DFT (HSE06) predicts that MnScO3 (Cc, monoclinic) (start: HSE06) has a HSE06 starting-point band gap for G0W0 of 1.78 eV.
r²SCAN+rVV10 gives hexagonal Na3Sb (P63/mmc, hexagonal) a ρ of 2.75 g/cm^3, an energy relative to competing phases of -84 meV per atom and a cohesive energy of the solid of 2.11 eV/atom. In the lab, Na3Sb (P63/mmc) shows a density of 2.67 g/cm³ (hexagonal, calculated density).
PBE predicts that ZnO (Pnma) has an E_form of -1.36 eV/atom. Measurements on ZnO (wurtzite, P63mc) find a formation enthalpy of -350.5 kJ/mol (298.15 K).
r²SCAN gives BPO4 (P-43n, cubic) an E_form of -2.46 eV/atom.
r²SCAN predicts that DyAl3Ge3 (R3, rhombohedral) has a ρ of 4.81 g/cm^3 and a DOS(E_F) of 0.015 per eV per atom.
r²SCAN+rVV10 gives KCuMoS4 (I-4) an E_form of -0.82 eV/atom.
r²SCAN gives L12 Pt3Ag an atomic volume of 15.6 Å³/atom. When it is measured, the volume is 14.83 Å³/atom (diffraction).
HSE06 gives LiBi2SbO6 (P2/c) an atomic volume of 15.3 Å³/atom.
r²SCAN gives MoCoNi3B5 (Amm2, orthorhombic) (no spin) a calculated E_gap of 0.00 eV.
r²SCAN+rVV10 predicts that Cs2NaLuI6 (Fm-3m, cubic) has an atomic volume of 43.4 Å³/atom.
r²SCAN predicts that Ta2SiTe2 (R3m, rhombohedral) has an E_form of -0.31 eV/atom.
r²SCAN predicts that Ba2As (P-3m1) has a magnetic moment of 0.00 μ_B/atom.